First-principles data

| Compound | Space group | System | Method | Remark | Result | experiment |
|---|---|---|---|---|---|---|
| Al<sub>2</sub>AgTi | P4/mmm | neutral titanium-on-aluminum antisite defect (Ti<sub>Al</sub>), 32-site supercell | DFT (r2SCAN) | - | mean outward shift of the defect site's first shell of neighbours 0.006 Å; largest shift of a host atom 0.082 Å | - |
| Cu<sub>2</sub>NiTi | - | thin film exposing the (001) face, approximately 10 Å in thickness, {001}-oriented in the parent tetragonal frame, aluminum in place of the outermost copper | DFT-PBEsol | - | mean distance to the nearest neighbour 2.530 Å; height between the outermost atoms 9.452 Å; distance from a replaced site to the nearest atom of the rest of the film 2.652 Å | - |
| InAu<sub>4</sub>P<sub>10</sub> | R3m | neutral interstitial nitrogen atom (N<sub>i</sub>), 30-atom cell, chemical potentials of the pure elements | vdW-DF-C09 | doubtful: it includes the strain energy of another functional's geometry | formation energy 1.28 eV | - |
| ZnMg<sub>3</sub>O<sub>4</sub> | Cm | - | r2SCAN+D3(BJ) | - | formation energy -2.59 eV per atom | - |
| GaPd<sub>2</sub>La<sub>5</sub> | Fmmm | neutral palladium self-interstitial (Pd<sub>i</sub>), 32-atom cell, chemical potentials of the pure elements | BEEF-vdW | doubtful: it includes the strain energy of another functional's geometry | formation energy -0.56 eV | - |
| Nb<sub>2</sub>Ti<sub>2</sub>CN<sub>3</sub> | C2/m | oxygen substitutional on nitrogen (O<sub>N</sub>) (next to 3 Nb and 3 Ti), with 16.7% oxygen | PBEsol+DMFT | - | largest lasting moment of a d shell in the paramagnet 0.093 μB; largest instantaneous moment of a d shell 1.614 μB | - |
| AlAgGeO<sub>4</sub> | I-4 | lead substitutional on aluminum (Pb<sub>Al</sub>), 1/5 substitution | WC | - | net spin moment of the cell 0.926 μB; largest spin moment on one atom 0.172 μB | - |
| BiLaO<sub>3</sub> | R-3 | (10-11)-oriented surface, 10.2 Å slab | HSE03 | - | electron affinity 2.64 eV | - |
| gallium(III) sulfide | I4<sub>1</sub>md | germanium substitutional on gallium (Ge<sub>Ga</sub>), with 6.25% germanium | DFT (LDA) | - | calculated widest gap near the Fermi level 1.238 eV; calculated gap between filled and empty levels 0.126 eV | undoped Ga2S3 (monoclinic, Cc): band gap 3.05 eV (single crystal, 300 K, thermoreflectance) |
| Ti9VSi6 | P312 | neutral V interstitial, 32-atom cell, from the pure elements | DFT-PBEsol | - | formation energy 2.40 eV | - |
| SnGe3 | Cmcm | (001) surface, 6.3 Å film, hydrogen-capped | r2SCAN+SOC | - | ionization potential 4.70 eV | - |
| SnZnAsSb | Cc | (010)-oriented surface, 12.9 Å slab | hybrid DFT (HSE06) | - | electron affinity 4.28 eV | - |
| Ag<sub>4</sub>CuPt | C2/m | - | DFT (r2SCAN) | - | mean distance from Cu to its 12 nearest neighbours 2.796 Å; mean distance from Ag to its 12 nearest neighbours 2.831 Å | - |
| BeZn3S4 | I-42m | - | PET-OMat-S (machine-learned potential) | - | formation energy -0.87 eV per atom | - |
| CuAgBaSe<sub>2</sub> | Cmme | - | r2SCAN+SOC | - | formation energy -1.00 eV per atom | - |
| Co<sub>3</sub>MoW<sub>2</sub> | Pmm2 | neutral cobalt vacancy (V<sub>Co</sub>) (next to 6 Co, 1 Mo and 5 W), 36-atom cell, chemical potentials of the pure elements | DFT-PBEsol | - | formation energy 1.97 eV | - |
| SnAuMg<sub>4</sub> | R-3m | gallium substitutional on magnesium (Ga<sub>Mg</sub>) (10-fold site), 1/16 substitution | DFT-PBEsol | - | density of states within about 0.4 eV of the Fermi level 0.370 states/eV per atom | - |
| MnSc<sub>2</sub>MgO<sub>6</sub> | R-3 | (11-20)-oriented surface, 5.3 Å slab | hybrid DFT (HSE06) | - | mean distance to the nearest neighbour 1.910 Å; distance between the film's outermost nuclei 4.400 Å; shortest distance between two atoms 1.771 Å | - |
| L1₂-ordered AgPt<sub>3</sub> | - | (311)-oriented surface, 3.6 Å slab | PET-OMat-S (machine-learned potential) | - | surface energy 1.48 J/m² | - |
| Cu<sub>2</sub>Mg<sub>2</sub>Ca | C2/m | - | DFT-PBEsol | - | lowest optical phonon at the zone centre (negative if imaginary) 119.6 cm⁻¹ | - |
| TiSiC<sub>2</sub> | R3m | (11-20)-oriented surface, 4.8 Å slab | hybrid DFT (HSE06) | - | calculated smallest direct gap 0.427 eV | - |
| Hf<sub>2</sub>MgS<sub>4</sub> | C2/m | (001)-oriented surface, 16.4 Å slab | WC | doubtful: it includes the strain energy of another functional's geometry | surface energy 1.64 J/m² | - |
| brownmillerite barium indate | - | gallium substitutional on indium (Ga<sub>In</sub>) (6-fold site), 1/8 substitution | DFT-PBEsol | - | substitution energy -0.39 eV | - |
| Mn<sub>2</sub>CrSi | Fm-3m | (110)-oriented surface, 7.8 Å slab | PBEsol+DMFT | - | largest lasting moment of a d shell in the paramagnet 1.271 μB; largest instantaneous moment of a d shell 2.357 μB; mass enhancement of the quasiparticles 2.005 | - |